[DFT-HSE06] AuSiP (space group R3m): calculated least direct gap = 1.65 eV, calculated band gap with spin-orbit coupling = 1.34 eV
[DFT-r2SCAN] AgTaO3 (space group R-3c): calculated least direct gap = 2.39 eV
[DFT-HSE06] Sn3AgK3Se8 (space group P4/nbm): calculated least direct gap = 2.08 eV, calculated band gap with spin-orbit coupling = 1.97 eV; vs measured: band gap 1.8 eV
[DFT-HSE06] Mg3V2O8 (space group Cmce): calculated least direct gap = 5.00 eV; vs measured: optical gap 3.85 eV (fundamental absorption boundary, optical absorption)
[DFT-HSE06] In2GeTe (space group I-42d): calculated least direct gap = 0.39 eV, density = 5.45 g/cm³, energy above competing phases = 10 meV/atom
[DFT-HSE06] Sc2MoO6 (space group P42/mnm): calculated least direct gap = 3.10 eV
[DFT-HSE06] La3Ga5O12 (space group Ia-3d): calculated least direct gap = 4.77 eV, density = 6.28 g/cm³, energy above competing phases = -10 meV/atom
[DFT-HSE06] Pd2BaS4 (space group P21/m): calculated least direct gap = 1.17 eV, calculated band gap with spin-orbit coupling = 1.07 eV